In the lab, CsPb(CO3)F (P-6m2) shows a volume of 18.35 Å³/atom (293 K, diffraction). r2SCAN predicts that cesium lead fluorocarbonate [#187] has a volume of 18.1 Å³/atom.
r²SCAN+rVV10 predicts that ZnV2O2F8 [#2] has a volume of 13.4 Å³/atom.
r2SCAN predicts that Sr2(O2)F2 [#12] has a volume of 15.5 Å³/atom.
r2SCAN gives BZBP [#31] a volume of 12.6 Å³/atom.
r²SCAN+U gives CuNiRhF6 [#102] a volume of 11.8 Å³/atom.
r2SCAN predicts that SrMg2F6 [#162] has a volume of 13.6 Å³/atom.
r²SCAN+rVV10 predicts that AgMgGaTe3 [#8] has a volume of 31.3 Å³/atom.
As measured, Rh2MoO6 (P42/mnm) has a volume of 10.68 Å³/atom (diffraction). r2SCAN predicts that Rh2MoO6 [P42/mnm] has a volume of 10.7 Å³/atom.
r2SCAN gives HgZn2S3 [Fdd2] a volume of 21.5 Å³/atom.
r²SCAN+rVV10 predicts that Er6CoBr10 [#2] has a volume of 29.1 Å³/atom.
r²SCAN+rVV10 gives PtB2S4O16 [#2] a volume of 12.3 Å³/atom.
r2SCAN predicts that Cs2HfGe3O9 [#176] has a volume of 16.7 Å³/atom.